hybrid DFT (HSE06) run on (010) monoclinic SrMn2F6 surface (No. 12), 4.1 Å thick (remark: not the ground state) finished: max. atomic spin moment ms = 4.293 Bohr magnetons
r2SCAN+rVV10 run on triclinic MnHgC4N4S4 (No. 1) finished: max. atomic spin moment ms = 4.121 Bohr magnetons
TM run on tetragonal Al3BN2P2 (No. 115), neutral vacant N site, simulation box of 64 atoms (remark: doubtful: the result may have an error that comes from the set-up or the analysis) finished: max. atomic spin moment ms = 0.079 Bohr magnetons
hybrid DFT (HSE06) run on tetragonal Ti2Fe2RhPtAl2 (No. 115), Ru on the Rh site, 1-in-4 replacement finished: max. atomic spin moment ms = 1.310 Bohr magnetons
hybrid DFT (HSE06) run on monoclinic TiCr2S6 (No. 12) finished: max. atomic spin moment ms = 2.814 Bohr magnetons
r2SCAN+rVV10 run on (001) orthorhombic perovskite ScVO3 surface, 7.5 Å thick finished: max. atomic spin moment ms = 1.614 Bohr magnetons
DFT (LDA) run on triclinic Sc12Al4PO23 (No. 1) finished: max. atomic spin moment ms = 0.569 Bohr magnetons
OFR2 run on monoclinic Ca2VMnO7 (No. 8) finished: max. atomic spin moment ms = 1.513 Bohr magnetons
DFT (r2SCAN) run on Sr2MgRhO6 (I4/m), neutral O vacancy (6-fold site), 30-atom cell (remark: not the ground state) finished: max. atomic spin moment ms = 1.125 Bohr magnetons
r2SCAN+D3(BJ)-ATM run on tetragonal V2SiO5 (No. 141) finished: max. atomic spin moment ms = 1.672 Bohr magnetons
BEEF-vdW run on (010) monoclinic LiAg3Ru2O6 surface (No. 12), 13.3 Å thick finished: max. atomic spin moment ms = 1.366 Bohr magnetons
DFT (r2SCAN) run on (11-20) trigonal PbMn2Cl6 surface (No. 162), 9.7 Å thick finished: max. atomic spin moment ms = 4.563 Bohr magnetons
TASK run on (111) cubic Cs2MnBr6 surface (No. 225), 12.2 Å thick finished: max. atomic spin moment ms = 3.621 Bohr magnetons
DFT (r2SCAN) run on AlNbO4 (C2/c), neutral Nb-on-Al antisite, 24-atom cell (remark: doubtful: the result may have an error that comes from the set-up or the analysis) finished: max. atomic spin moment ms = 0.369 Bohr magnetons
LDA+U run on (100) monoclinic CoI2O6 surface (No. 4), 10.8 Å thick finished: max. atomic spin moment ms = 2.679 Bohr magnetons
DFT (PBEsol) run on β-MgMoO4, Cu on the Mo site (site 1 of 2), 1-in-4 replacement (remark: doubtful: two programs disagree under PBEsol) finished: max. atomic spin moment ms = 0.773 Bohr magnetons
DFT (PBEsol) run on (010) monoclinic Na2Li2NpO5 surface (No. 8), 6.7 Å thick finished: max. atomic spin moment ms = 0.920 Bohr magnetons
optB88-vdW run on monoclinic CuAuF5 (No. 15) (remark: doubtful: the run may have ended in a false, metastable or unconverged electronic or spin state) finished: max. atomic spin moment ms = 0.002 Bohr magnetons
hybrid DFT (HSE06) run on tetragonal Ba2Cu2CoO2S2 (No. 139) finished: max. atomic spin moment ms = 2.640 Bohr magnetons [experimental value: ordered moment = 4.45 μB (for Co, powder neutron diffraction)]
DFT (PBEsol) run on HoPO4 (I41/amd) finished: max. atomic spin moment ms = 3.871 Bohr magnetons
HISS run on orthorhombic BaSr2RhO5 (No. 71) finished: max. atomic spin moment ms = 0.594 Bohr magnetons
r2SCAN+rVV10 run on cubic Ni2SiO4 (No. 227) finished: max. atomic spin moment ms = 1.657 Bohr magnetons [experimental value: Ni2SiO4 (Pnma): ordered moment = 2.08 μB (for Ni, the larger of two sites' moments, at 2 K, by neutron diffraction, on a powder)]
DFT (r2SCAN) run on Sr2PbO4-type Cd2SnO4, Au on the Sn site, 1-in-4 replacement finished: max. atomic spin moment ms = 0.368 Bohr magnetons
DFT (PBEsol) run on rhombohedral Sr3Ta2O8 (No. 166), neutral vacant Sr site (4-fold site), simulation box of 52 atoms (remark: doubtful: the cell's symmetry or starting geometry may have kept it from a lower structure) finished: max. atomic spin moment ms = 0.337 Bohr magnetons
TASK run on triclinic CuFeCl3Br (No. 1) finished: max. atomic spin moment ms = 3.942 Bohr magnetons
vdW-DF-C09 run on monoclinic In6AlP4As3 (No. 8), neutral vacant In site (site 5 of 6), simulation box of 42 atoms finished: max. atomic spin moment ms = 0.517 Bohr magnetons
PBEsol+D3 run on monoclinic CuB2C8N8 (No. 12), 2D form, 2 layers thick finished: max. atomic spin moment ms = 0.655 Bohr magnetons
r2SCAN+rVV10 run on KFeO2 (I-42d) finished: max. atomic spin moment ms = 3.637 Bohr magnetons [experimental value: KFeO2 (Pbca): ordered moment = 3.91 μB (for Fe, neutron powder diffraction)]
r2SCAN+D3(BJ)-ATM run on orthorhombic YAlGeO5 (No. 55), Bi on the Ge site, 1-in-4 replacement finished: max. atomic spin moment ms = 0.188 Bohr magnetons
r2SCAN+D3(BJ)-ATM run on cubic LuF3 (No. 221), neutral vacant F site, simulation box of 32 atoms (remark: doubtful: the result may have an error that comes from the set-up or the analysis) finished: max. atomic spin moment ms = 0.045 Bohr magnetons
WC run on MgMnC2O6 (R-3) finished: max. atomic spin moment ms = 4.197 Bohr magnetons
DFT (LDA) run on rhombohedral CrI3, 2D form, 2 layers thick finished: max. atomic spin moment ms = 2.846 Bohr magnetons, magnetocrystalline anisotropy energy (MAE, easy axis positive) = 0.159 meV/atom, areal magnetocrystalline anisotropy energy density of the film (easy axis positive) = 0.976 mJ/m², orbital contribution to the magnetic moment of the most magnetic element = 0.095 Bohr magnetons